DFT results

## ordered In0.5Ga0.5As (P-4m2, no. 115), neutral vacancy on the Ga sublattice (VGa), 32-atom cell
HSE06 results
calculated largest energy gap near the Fermi level: 0.500 eV
calculated E_gap (HOMO-LUMO): 0.000 eV
expt.: In0.5Ga0.5As (alloy): band gap = 0.8 eV (polycrystal, 100 K, direct, n = 5e16 to 2.5e18 cm-3, photoconductivity)

## ordered PbS0.75Se0.25 (P-1, no. 2), neutral vacancy on the S sublattice (VS) (site 2 of 2), 32-atom cell
DD-RSH-CAM results
remark: doubtful: the k-mesh, or the interpolation on it, may be too coarse
calculated largest energy gap near the Fermi level: 0.553 eV
calculated E_gap (HOMO-LUMO): 0.553 eV

## Pb2TiSnO6 (R3, no. 146)
HSE06 results
remark: doubtful: it relaxed to a cell whose proportions differ from the given one's by over 8%
calculated largest energy gap near the Fermi level: 3.759 eV
calculated E_gap (HOMO-LUMO): 3.759 eV

## Ba2Ag2Se3 (P-1, no. 2), Pb atom occupying an Ag lattice site (PbAg) (site 2 of 2), 1 in 8
HSE12 results
calculated largest energy gap near the Fermi level: 1.146 eV
calculated E_gap (HOMO-LUMO): 1.016 eV
total magnetization of the cell: 1 Bohr magnetons
max. atomic spin moment ms: 0.238 Bohr magnetons

## zircon-type lutetium orthovanadate
r²SCAN0 results
calculated largest energy gap near the Fermi level: 5.642 eV
calculated E_gap (HOMO-LUMO): 5.642 eV
expt.: band gap = 3.8 eV (single crystal)

## zircon-type bismuth vanadate
DD-r²SCANH results
calculated largest energy gap near the Fermi level: 4.360 eV
calculated E_gap (HOMO-LUMO): 4.360 eV

## TlCuHfSe3 (Cmcm, no. 63), neutral vacancy on the Tl sublattice (VTl), 36-atom cell
HSE06 results
calculated largest energy gap near the Fermi level: 1.287 eV
calculated E_gap (HOMO-LUMO): 0.000 eV

## Cu2InAlO4 (Imm2, no. 44), Ga atom occupying an In lattice site (GaIn), 1 in 4
PBE0-1/3 results
calculated largest energy gap near the Fermi level: 4.255 eV
calculated E_gap (HOMO-LUMO): 4.255 eV

## MgZnSSe (Cm, no. 8)
HSE06 results
calculated largest energy gap near the Fermi level: 3.159 eV
calculated E_gap (HOMO-LUMO): 3.159 eV

## SrCaNI (R3m, no. 160)
DD-r²SCANH results
calculated largest energy gap near the Fermi level: 3.755 eV
calculated E_gap (HOMO-LUMO): 3.755 eV

## AgNCO (P2_1/m, no. 11), S atom occupying an O lattice site (SO), 1 in 8
HSE06+D3(BJ) results
calculated largest energy gap near the Fermi level: 2.691 eV
calculated E_gap (HOMO-LUMO): 2.691 eV

## MgZnSe2 (Cm), neutral Se vacancy (next to 4 Zn), under +0.8% of biaxial strain in the (10-10) plane ({211} on the underlying cubic axes), 32-atom cell
HSE06 results
calculated largest energy gap near the Fermi level: 2.184 eV
calculated E_gap (HOMO-LUMO): 2.184 eV

## Sr2SnI6 (R-3m, no. 166)
HSE06+D3(BJ) results
calculated largest energy gap near the Fermi level: 2.448 eV
calculated E_gap (HOMO-LUMO): 2.448 eV

## Ba2SrSeO6 (Fm-3m, no. 225), P atom occupying an O lattice site (PO), 1 in 24
HSE06 results
calculated largest energy gap near the Fermi level: 1.881 eV
calculated E_gap (HOMO-LUMO): 0.920 eV
total magnetization of the cell: 1 Bohr magnetons
max. atomic spin moment ms: 0.337 Bohr magnetons

## Ag5InF8 (I-4, no. 82), neutral vacancy on the Ag sublattice (VAg) (4-fold site), 28-atom cell
SCAN+rVV10 results
calculated largest energy gap near the Fermi level: 0.521 eV
calculated E_gap (HOMO-LUMO): 0.186 eV

## cubic rubidium cadmium fluoride (Pm-3m, no. 221)
vdW-DF3-opt2 results
calculated largest energy gap near the Fermi level: 3.117 eV
calculated E_gap (HOMO-LUMO): 3.117 eV

## barium zirconate (BaZrO3) (I4/mcm, no. 140), Te atom occupying a Zr lattice site (TeZr), 1 in 8
CAM-B3LYP results
calculated largest energy gap near the Fermi level: 5.514 eV
calculated E_gap (HOMO-LUMO): 5.514 eV
expt.: undoped BaZrO3 (cubic perovskite, Pm-3m): band gap = 5.3 eV

## RbFeS2O8 (P-3, no. 147), neutral vacancy on the O sublattice (VO) (2-fold site), 36-atom cell
DD-PBE0 results
remark: not the ground state
calculated largest energy gap near the Fermi level: 3.779 eV
calculated E_gap (HOMO-LUMO): 3.779 eV
total magnetization of the cell: 15 Bohr magnetons
max. atomic spin moment ms: 4.230 Bohr magnetons

## KCu2TaSe4 (Pm, no. 6), neutral Ta-on-Cu antisite (TaCu) (site 2 of 2), 32-atom cell
DD-r²SCANH results
calculated largest energy gap near the Fermi level: 1.856 eV
calculated E_gap (HOMO-LUMO): 1.856 eV

## KAuCl4 (P21/c)
r2SCAN results
calculated largest energy gap near the Fermi level: 2.848 eV
calculated E_gap (HOMO-LUMO): 1.627 eV

## Y2Sc3GaN6 (C2/m, no. 12), neutral vacancy on the Sc sublattice (VSc) (site 1 of 2), 36-atom cell
r2SCAN results
remark: doubtful: the moment doesn't fit the electron count, so bands are partly filled on this k-mesh
calculated largest energy gap near the Fermi level: 0.880 eV
calculated E_gap (HOMO-LUMO): 0.000 eV

## alpha-gallium nitride, Ni atom occupying a Ga lattice site (NiGa), 1 in 18
HSE06 results
calculated largest energy gap near the Fermi level: 2.222 eV
calculated E_gap (HOMO-LUMO): 2.222 eV
total magnetization of the cell: 3 Bohr magnetons
max. atomic spin moment ms: 1.887 Bohr magnetons
expt.: undoped GaN (wurtzite, P63mc): band gap = 3.4 eV (optical)

## lithium iodate (LiIO3) (P3, no. 143)
B3LYP results
calculated largest energy gap near the Fermi level: 5.587 eV
calculated E_gap (HOMO-LUMO): 5.587 eV
expt.: LiIO3 (P63): band gap = 4.43 eV (experimental indirect gap at room temperature)

## Cs5HF4 (I4/m, no. 87), neutral H interstitial (H_i), 30-atom cell
r2SCAN results
calculated largest energy gap near the Fermi level: 2.381 eV
calculated E_gap (HOMO-LUMO): 1.131 eV

## Na2TiTeO6 (R3), S substituting for O (site 2 of 2), 1 in 18
MS1 results
calculated largest energy gap near the Fermi level: 2.410 eV
calculated E_gap (HOMO-LUMO): 2.410 eV

## 4H-zinc sulfide, Ti atom occupying a Zn lattice site (TiZn) (site 2 of 2), 1 in 16
r²SCAN+D3(BJ)-ATM results
calculated largest energy gap near the Fermi level: 1.951 eV
calculated E_gap (HOMO-LUMO): 0.566 eV
expt.: undoped ZnS (4H, P63mc): band gap = 3.85 eV

## AgGaBr2I2 (P1), neutral Ga-on-Ag antisite, 30-atom cell
RS-DDH+SOC results
calculated largest energy gap near the Fermi level: 4.432 eV
calculated E_gap (HOMO-LUMO): 4.432 eV

## Sn3PO4F3 (R3), As substituting for P, 1 in 4
HLE17 results
calculated largest energy gap near the Fermi level: 4.475 eV
calculated E_gap (HOMO-LUMO): 4.475 eV
expt.: undoped Sn3PO4F3 (R3): band gap = 4.31 eV (powder, 295 K, diffuse reflectance)

## Li18Th9As16Se2 (R3m), far pair
N12 results
calculated largest energy gap near the Fermi level: 1.074 eV
calculated E_gap (HOMO-LUMO): 0.000 eV

## Y4HfZrO10 (P-1, no. 2), Cl atom occupying an O lattice site (ClO) (site 4 of 5), 1 in 20
HLE17 results
calculated largest energy gap near the Fermi level: 4.489 eV
calculated E_gap (HOMO-LUMO): 0.000 eV

## Sc2S3 (Fddd), Se substituting for S (site 2 of 2), 1 in 24
DD-RSH-CAM results
calculated largest energy gap near the Fermi level: 2.278 eV
calculated E_gap (HOMO-LUMO): 2.278 eV
expt.: undoped Sc2S3 (Fddd): band gap = 2.53 eV (powder, diffuse reflection spectroscopy)

## La2NiGeO6 (C2/m, no. 12), neutral Li in an interstitial position (Li_i), 30-atom cell
r²SCANh results
remark: not the ground state
calculated largest energy gap near the Fermi level: 2.727 eV
calculated E_gap (HOMO-LUMO): 0.000 eV
total magnetization of the cell: 5 Bohr magnetons
max. atomic spin moment ms: 1.541 Bohr magnetons